Simulation summary

Calculations on tetragonal CrFe2Si (I4/mmm, tetragonal) with PBEsol yield a near-Fermi-level density of states (DOS, window half-width ≈ 0.4 eV) of 1.064 states/eV per atom, a DOS spin polarization near EF of 74.43 % and a maximum local spin moment of 1.261 Bohr magnetons.

Calculations on trigonal Ti6O (P-31m, trigonal) (+2% (11-20) biaxial strain) with vdW-DF-C09 yield a volume of 15.2 Å³/atom. Experimentally, unstrained Ti6O (P-31m) has a volume of 15.43 Å³/atom (diffraction).

With HSE06, we obtain for cubic HfCuZn2 (F-43m, cubic) a volume of 15.4 Å³/atom.

With SCAN+rVV10, we obtain for TlGaO2Cl2 (C2/c) an effective mass of electrons of 0.29 mₑ.

With PET-OMAD-S (machine-learned potential), we obtain for rhombohedral CdInPTe (R3m, rhombohedral) a second-order elastic constant C44 of 17.72 GPa, a ν_VRH of 0.316, a polycrystalline longitudinal sound velocity of 3.807 km/s, a polycrystalline transverse sound velocity of 1.975 km/s and an elastic-constant Debye temperature TD of 213.2 K.

With PBEsol, we obtain for Cs2Pd2PtSe4 (Fmmm) (-1.5% biaxial strain in the (010) plane) a volume of 27.9 Å³/atom.

Calculations on KRhS2 (P-3m1) with r2SCAN yield a directionally averaged hole effective mass (harmonic mean) of 1.331 mₑ.

Calculations on monoclinic Ba6Se3TeS2 (C2/m, monoclinic) (-2% (001) biaxial strain) with B3LYP yield a calculated electronic band gap of 3.02 eV.